First-principles data

At the MACE-MPA-0+D3(BJ) (machine-learned potential) level, Ga₄In₃As₃Sb₄ [R3m, rhombohedral] (uniaxial ε_[0001] = +3%, ε_⊥ = 0) shows an energy difference ΔE with respect to the unstrained lattice of 7.680 meV per atom and a uniaxial stress (tension positive) of 2.785 GPa.
According to MACE-MPA-0 (machine-learned potential), MoIrO₅ [Amm2, orthorhombic] (+2.4% equibiaxial strain in (001), other strain components zero) has an energy difference ΔE with respect to the unstrained lattice of 19.81 meV per atom and an average in-plane normal stress (+ tensile, − compressive) of 9.093 GPa.
At the PET-MAD-S 1.6 (machine-learned potential) level, InAl₅N₆ [P4/mmm, tetragonal] shows a Voigt–Reuss–Hill shear modulus of 167.0 GPa, a Hill-averaged Young's modulus of 407.0 GPa, an elastic constant C11 of 534.4 GPa, an elastic constant C12 of 44.77 GPa, an elastic constant C13 of 165.3 GPa and an elastic constant C33 of 355.7 GPa.
According to PBE, ordered InP₀.₅As₀.₅ [P4̄m2, tetragonal] (uniaxially strained by +2% along [001]) has a volume per atom of 28 Å^3/atom.
At the PBEsol level, thortveitite-type zinc pyrovanadate (uniaxially strained by -1.2% along [100]) shows a volume per atom of 12 Å^3/atom. Experimentally, unstrained Zn2V2O7 (C2/m) has a volume of 12.71 Å³/atom (diffraction).
According to PBE, ZrCu [Cm, monoclinic] (-3% biaxial strain parallel to (010)) has a volume per atom of 17 Å^3/atom.
According to PBE, ordered HgSe₀.₄Te₀.₆ [I4̄m2, tetragonal] has a volume per atom of 34 Å^3/atom.
According to optB88-vdW, AlHfC₂ [R3̄m, rhombohedral] has a formation energy from the elements of -0.3 eV atom⁻¹.